First-principles data

When Au4GePd4 (I4/mmm) is calculated with HSE12s, the theoretical E_gap is 0.00 eV.
When Mg3HfRh8 (P3m1) is calculated with HSE, the theoretical E_gap is 0.00 eV.
Experimentally, La2O3 (P-3m1) has a band gap of 5.4 eV (single crystal, optical absorption edge). We ran HSE on lanthanum(III) oxide (Pnma) and found that its theoretical E_gap is 3.89 eV.
We ran evGW@r2SCAN on BeCu2GeS4 (I-4) (-1.5% isotropic strain within the (001) plane) and found that its theoretical E_gap is 2.51 eV.